First-principles data

BaCa3Rh8In4 (space group R-3m); DFT-r2SCAN; average volume per atom 24 Å3/atom
PdBr3 (space group C2/m); optB88-vdW; average volume per atom 27 Å3/atom
Sr2IrIn2 (space group C2/m); HSE12s; average volume per atom 29 Å3/atom
Li4Be2SnGe (space group P-4m2); DFT (LDA); average volume per atom 13 Å3/atom
cubic RbPbBr3 (space group Pm-3m); DFT-HSE06; average volume per atom 42 Å3/atom
CaMgAgGa (space group F-43m); DFT-r2SCAN; average volume per atom 21 Å3/atom
SrCaSi4 (space group I-4m2); DFT-PBEsol; average volume per atom 21 Å3/atom
Ca4Mg (space group I4/m); r2SCAN+rVV10; average volume per atom 38 Å3/atom
AgSnSiAs3 (space group P1); B3LYP; average volume per atom 26 Å3/atom
K2FeRuS6 (space group R3m); B3PW91; average volume per atom 23 Å3/atom
WRhPt (space group I4mm); PET-OMat-S (machine-learned potential); average volume per atom 15 Å3/atom
FrNa2P (space group Pmmn); PET-MAD-S 1.6 (machine-learned potential); average volume per atom 32 Å3/atom
Th3P4-type trizirconium tetranitride; DFT-HSE06; average volume per atom 11 Å3/atom [observed: volume = 10.94 Å³/atom (diffraction)]
Nb3Te2 (space group Fmmm); rev-vdW-DF2; average volume per atom 22 Å3/atom
Y2CI2 (space group R-3m); rVV10; average volume per atom 27 Å3/atom
PrRu2P2 (space group I4/mmm); PET-OMat-S (machine-learned potential); average volume per atom 17 Å3/atom